{"formula": "Ru6Ga5Al", "sg": "Pmmm", "xc": "PET-OMat-S (machine-learned potential)", "shear modulus (Hill average) [GPa]": 84.71, "Young's modulus (Hill average) [GPa]": 222.0}
{"formula": "Tl6TaNbSe8", "sg": "P-43m", "xc": "MACE-MPA-0 (machine-learned potential)", "shear modulus (Hill average) [GPa]": 7.20, "Young's modulus (Hill average) [GPa]": 19.43, "highest zone-centre vibration of the computed cell [cm⁻¹]": 287.0, "energy of mixing from Tl3NbSe4 and Tl3TaSe4 in the I-43m structure [meV/atom]": 0.454, "Poisson's ratio (Hill average)": 0.350, "longitudinal speed of sound in a polycrystal [km/s]": 2.095}
{"formula": "PbAl2SnO6", "sg": "R3", "xc": "SevenNet-0 (machine-learned potential)", "shear modulus (Hill average) [GPa]": 65.82, "Young's modulus (Hill average) [GPa]": 170.7, "elastic constant C11 [GPa]": 278.4, "elastic constant C12 [GPa]": 115.3, "elastic constant C13 [GPa]": 63.63, "elastic constant C33 [GPa]": 233.8}
{"formula": "SnSi2Ge3", "sg": "I-4m2", "xc": "SevenNet-0 (machine-learned potential)", "shear modulus (Hill average) [GPa]": 18.92, "Young's modulus (Hill average) [GPa]": 51.14, "elastic constant C11 [GPa]": 83.45, "elastic constant C12 [GPa]": 42.28, "elastic constant C13 [GPa]": 45.53, "elastic constant C33 [GPa]": 84.02}
{"formula": "CoNi6", "sg": "C2/m", "xc": "PET-OMat-S (machine-learned potential)", "shear modulus (Hill average) [GPa]": 96.68, "Young's modulus (Hill average) [GPa]": 249.8, "Poisson's ratio (Hill average)": 0.292, "longitudinal speed of sound in a polycrystal [km/s]": 6.030, "transverse speed of sound in a polycrystal [km/s]": 3.268, "elastic Debye temperature [K]": 491.6}
{"formula": "Ru3RhCo2Al6", "sg": "P2/m", "xc": "MACE-MPA-0 (machine-learned potential)", "shear modulus (Hill average) [GPa]": 119.1, "Young's modulus (Hill average) [GPa]": 295.0, "Poisson's ratio (Hill average)": 0.239, "longitudinal speed of sound in a polycrystal [km/s]": 6.893, "transverse speed of sound in a polycrystal [km/s]": 4.038, "elastic Debye temperature [K]": 566.9}
{"formula": "WMoSi4", "sg": "Cmmm", "xc": "PBE", "shear modulus (Hill average) [GPa]": 183.9, "Young's modulus (Hill average) [GPa]": 427.0}
{"formula": "Sb4SeTe5", "sg": "C2/m", "xc": "PET-OMat-S+D3(BJ) (machine-learned potential)", "shear modulus (Hill average) [GPa]": 16.08, "Young's modulus (Hill average) [GPa]": 41.24, "Poisson's ratio (Hill average)": 0.282}
{"formula": "Li2AgIn2", "sg": "R3m", "xc": "PET-MAD-S 1.6 (machine-learned potential)", "shear modulus (Hill average) [GPa]": 16.96, "Young's modulus (Hill average) [GPa]": 45.35, "highest zone-centre vibration of the computed cell [cm⁻¹]": 310.6, "Poisson's ratio (Hill average)": 0.337, "longitudinal speed of sound in a polycrystal [km/s]": 3.346, "transverse speed of sound in a polycrystal [km/s]": 1.657}
{"formula": "Sr2SeS", "sg": "P4/mmm", "xc": "PBEsol", "shear modulus (Hill average) [GPa]": 31.67, "Young's modulus (Hill average) [GPa]": 78.14, "energy of mixing from SrSe and SrS in the Fm-3m structure [meV/atom]": 14.24, "Poisson's ratio (Hill average)": 0.234, "longitudinal speed of sound in a polycrystal [km/s]": 4.659, "transverse speed of sound in a polycrystal [km/s]": 2.746}
{"formula": "ZnCd3S3Se", "sg": "Cm", "xc": "Stillinger-Weber (force field)", "shear modulus (Hill average) [GPa]": 38.17, "Young's modulus (Hill average) [GPa]": 95.62, "highest zone-centre vibration of the computed cell [cm⁻¹]": 418.5, "energy of mixing from Zn4S3Se and Cd4S3Se in the Cm structure [meV/atom]": 15.14}
{"formula": "Ti6CN5", "sg": "C2/m", "xc": "GFN1-xTB (tight binding)", "shear modulus (Hill average) [GPa]": 109.4, "Young's modulus (Hill average) [GPa]": 285.1, "Poisson's ratio (Hill average)": 0.303}
{"formula": "Ba2MnO3", "sg": "C2/c", "xc": "rigid-ion Morse (force field)", "remark": "not the ground state", "shear modulus (Hill average) [GPa]": 27.30, "Young's modulus (Hill average) [GPa]": 71.13, "Poisson's ratio (Hill average)": 0.303, "longitudinal speed of sound in a polycrystal [km/s]": 4.109, "transverse speed of sound in a polycrystal [km/s]": 2.186, "elastic Debye temperature [K]": 276.0}
{"formula": "rocksalt PbSe", "xc": "rVV10+SOC", "shear modulus (Hill average) [GPa]": 25.62, "Young's modulus (Hill average) [GPa]": 65.33, "elastic constant C11 [GPa]": 116.2, "elastic constant C12 [GPa]": 14.46, "elastic constant C44 [GPa]": 15.56, "Poisson's ratio (Hill average)": 0.275, "lab value": "shear modulus 26.2 GPa (isotropic average of measured elastic constants), Young's modulus 66.9 GPa (clausthalite), C11 124 GPa (300 K), C12 19 GPa (cubic), C44 15.9 GPa (300 K), Poisson's ratio 0.28"}
{"formula": "Ta4AsP3", "sg": "C2", "xc": "PET-OMat-S (machine-learned potential)", "shear modulus (Hill average) [GPa]": 109.8, "Young's modulus (Hill average) [GPa]": 279.1, "highest zone-centre vibration of the computed cell [cm⁻¹]": 397.9, "energy of mixing from TaAs and TaP in the I41md structure [meV/atom]": 12.01, "Poisson's ratio (Hill average)": 0.271, "longitudinal speed of sound in a polycrystal [km/s]": 5.553}
{"formula": "Ge3Sn2SiN8", "sg": "R-3m", "xc": "PET-OMAD-S (machine-learned potential)", "shear modulus (Hill average) [GPa]": 138.8, "Young's modulus (Hill average) [GPa]": 342.4, "elastic constant C11 [GPa]": 452.7, "elastic constant C12 [GPa]": 140.4, "elastic constant C13 [GPa]": 56.98, "elastic constant C33 [GPa]": 512.7}
{"formula": "Pb4SSeTe2", "sg": "C2/m", "xc": "PET-OMAD-S (machine-learned potential)", "shear modulus (Hill average) [GPa]": 25.30, "Young's modulus (Hill average) [GPa]": 64.29, "Poisson's ratio (Hill average)": 0.271, "longitudinal speed of sound in a polycrystal [km/s]": 3.125, "transverse speed of sound in a polycrystal [km/s]": 1.753, "elastic Debye temperature [K]": 186.7}
{"formula": "zincblende AgBr", "xc": "LDA", "shear modulus (Hill average) [GPa]": 3.63, "Young's modulus (Hill average) [GPa]": 10.59, "elastic constant C11 [GPa]": 47.27, "elastic constant C12 [GPa]": 43.86, "elastic constant C44 [GPa]": 5.97, "Poisson's ratio (Hill average)": 0.461, "lab value": "AgBr (Fm-3m): shear modulus 8.7 GPa (isotropic-solid value), Young's modulus 24.7 GPa, Poisson's ratio 0.401 (isotropic-solid value)"}
{"formula": "Zr2AlSb", "sg": "Pmn21", "xc": "PET-MAD-S 1.6 (machine-learned potential)", "shear modulus (Hill average) [GPa]": 60.79, "Young's modulus (Hill average) [GPa]": 153.4}
{"formula": "In2Ga3AlAs3P3", "sg": "P1", "xc": "PET-MAD-S 1.6+D3(BJ) (machine-learned potential)", "shear modulus (Hill average) [GPa]": 38.70, "Young's modulus (Hill average) [GPa]": 97.89, "highest zone-centre vibration of the computed cell [cm⁻¹]": 410.8, "energy of mixing from In2Ga3AlAs6 and In2Ga3AlP6 in the C2 structure [meV/atom]": 3.735, "Poisson's ratio (Hill average)": 0.265, "Vickers hardness (empirical estimate) [GPa]": 5.844}
{"formula": "PtNiCu2", "sg": "Cm", "xc": "PET-OMat-S (machine-learned potential)", "shear modulus (Hill average) [GPa]": 62.22, "Young's modulus (Hill average) [GPa]": 167.3, "Poisson's ratio (Hill average)": 0.344, "longitudinal speed of sound in a polycrystal [km/s]": 4.576, "transverse speed of sound in a polycrystal [km/s]": 2.230, "elastic Debye temperature [K]": 320.2}
{"formula": "SrCaSbI", "sg": "P4/mmm", "xc": "PET-MAD-S 1.6+D3(BJ) (machine-learned potential)", "shear modulus (Hill average) [GPa]": 24.85, "Young's modulus (Hill average) [GPa]": 60.41, "Poisson's ratio (Hill average)": 0.216}
{"formula": "Sr2MgWO6", "sg": "Fm-3m", "xc": "PET-MAD-S 1.6 (machine-learned potential)", "shear modulus (Hill average) [GPa]": 92.97, "Young's modulus (Hill average) [GPa]": 228.2, "elastic constant C11 [GPa]": 259.7, "elastic constant C12 [GPa]": 79.25, "elastic constant C44 [GPa]": 94.86}
{"formula": "zincblende InP", "sg": "F-43m", "xc": "PBEsol+D3", "shear modulus (Hill average) [GPa]": 31.66, "Young's modulus (Hill average) [GPa]": 82.58, "elastic constant C11 [GPa]": 96.72, "elastic constant C12 [GPa]": 57.02, "elastic constant C44 [GPa]": 43.30, "Poisson's ratio (Hill average)": 0.304, "lab value": "shear modulus 34 GPa, Young's modulus 89 GPa, C11 102.2 GPa (zinc blende, 300 K), C12 58 GPa (zincblende), C44 46 GPa, Poisson's ratio 0.36"}